Calculations on ZnSn₅O₆ (#25) (+2% [010] uniaxial strain) with PBE+D3(BJ) (remark: doubtful: the gap is so narrow that the bands may be inverted) yield a mh* (harmonic average over directions) of 0.888 mₑ.
Calculations on Sb (#221) (under 8 GPa) with DFT (LDA) (remark: doubtful) yield an average DOS within approximately ±0.2 eV of the Fermi level of 0.414 states/eV per atom.
Calculations on AlB₅P₆ (#38) (under 1 GPa) with PBE+D3(BJ) yield an average DOS within approximately ±0.4 eV of the Fermi level of 0.072 states/eV per atom.
With DFT-PBE, we obtain for CaPd2PAs (P4mm) a mean atomic volume of 18 Å³ per atom.
Calculations on Ga5InN6 (P3m1) with r2SCAN+D3(BJ) yield a computed band gap Eg of 1.1 eV.
Calculations on CuAu-ordered Ga₂AsSb (#115) with PET-OMat-S (machine-learned potential) yield a Hill-averaged shear modulus GH of 32.82 GPa, a Hill Young's modulus EH of 81.18 GPa, a C11 of 100.5 GPa, a C12 of 18.36 GPa, a C13 of 35.93 GPa and a C33 of 80.89 GPa.
Calculations on ZrHfO₄ (#7) with DFT-PBEsol yield a mean atomic volume of 11 Å³ per atom.
In the lab, Fe0.5Ni0.5 (alloy, Fm-3m) shows a saturation moment per atom of 1.65 μB (magnetisation). Calculations on FeNi (#166) with DFT-PBE yield a net spin moment of 1.6 μB per atom.
Calculations on MgZnSSe (Pmm2) (+2% uniaxial strain along [001], other dimensions held) with PBEsol+SOC yield an electron effective mass of 0.16 mₑ.
With DFT-PBEsol, we obtain for MoRe₂O₉ (#65) a mass density of 5.823 g cm⁻³, a ⟨dNN⟩ of 1.870 Å, an a-axis lattice constant of 7.305 Å, a lattice parameter b of 12.74 Å, a cell parameter along the c axis of 3.752 Å and an avg. NN distance at the Re site (6 neighbors) of 1.873 Å.
Calculations on ScHO₂ (#36) (under 2 GPa) with rev-vdW-DF2 (remark: doubtful) yield an electron effective mass of 1.70 mₑ.
With DFT-PBE, we obtain for an atomically thin sheet of GeBiInTe₄ (+0.5% in-plane biaxial strain) an electron effective mass of 0.24 mₑ.
With DFT-PBEsol, we obtain for WZrO₅ (#107) (under 3 GPa) a relative change in volume ΔV/V0 of -2.283 %.
Calculations on GeBi₂Sb₂Te₇ (#164) (+0.5% isotropic strain within the (0001) plane) with rev-vdW-DF2 yield an a-axis lattice constant of 4.369 Å, a cell parameter along the c axis of 23.62 Å, a mass density of 6.920 g cm⁻³, a ⟨dNN⟩ of 3.065 Å, a shortest Sb–neighbor distance in the first coordination shell of 3.036 Å and a distance from antimony to the furthest atom in its first coordination sphere of 3.205 Å.
Calculations on LaB₆ (#221) (+1.5% strain along [001], no Poisson relaxation) with DFT-r2SCAN yield a ⟨dNN⟩ of 1.869 Å, a shortest La–neighbor distance in the first coordination shell of 3.055 Å and a distance from lanthanum to the furthest atom in its first coordination sphere of 3.073 Å.
With HSE06@PBE, we obtain for SnBr₄ (#14) (shear strain of +0.75% between the [010] and [001] directions) a computed band gap Eg of 3.7 eV.
Calculations on Al₂Na₂SSe₃ (#156) with PBE+D3(BJ) yield a mass density of 3.147 g cm⁻³, a ⟨dNN⟩ of 2.382 Å, an a-axis lattice constant of 3.949 Å, a cell parameter along the c axis of 14.42 Å and an avg. NN distance at the Na site (4 neighbors) of 2.847 Å.
Calculations on PtZrS₂Se₂ (#12) ((100) plane strained biaxially by +1%, remaining dimensions unchanged) with CHGNet 0.3.0+D3(BJ) (machine-learned potential) yield a ΔE vs. the undeformed cell of 1.210 meV atom⁻¹ and an avg. in-plane stress (+ = tension) of 0.934 GPa.
Calculations on SnAlNiMn (#216) (in the unit cell of MnNiGaSn) with MS2 yield a net spin moment of 1.0 μB per atom.
Calculations on Fe2CoZn (P4/mmm) with DFT-PBE yield a bulk elastic modulus of 167 GPa.
With SevenNet-0 (machine-learned potential), we obtain for FeB-type NiY (+0.75% isotropic strain within the (100) plane) a ΔE vs. the undeformed cell of 0.478 meV atom⁻¹ and an avg. in-plane stress (+ = tension) of 0.503 GPa.
With DFT-PBE, we obtain for TaLi₂PO₆ (#148) a mass density of 5.859 g cm⁻³, a ⟨dNN⟩ of 1.803 Å, an a-axis lattice constant of 4.933 Å, a cell parameter along the c axis of 12.98 Å and an avg. NN distance at the P site (6 neighbors) of 1.723 Å.
Calculations on Al₂YInN₄ (#111) with DFT-PBEsol yield a mass density of 4.901 g cm⁻³, a ⟨dNN⟩ of 1.996 Å, an a-axis lattice constant of 4.675 Å, a cell parameter along the c axis of 4.864 Å and an avg. NN distance at the Y site (4 neighbors) of 2.198 Å.
Calculations on NbSSe (#186) (under 1 GPa) with r2SCAN+D3(BJ) yield a mean atomic volume of 20 Å³ per atom.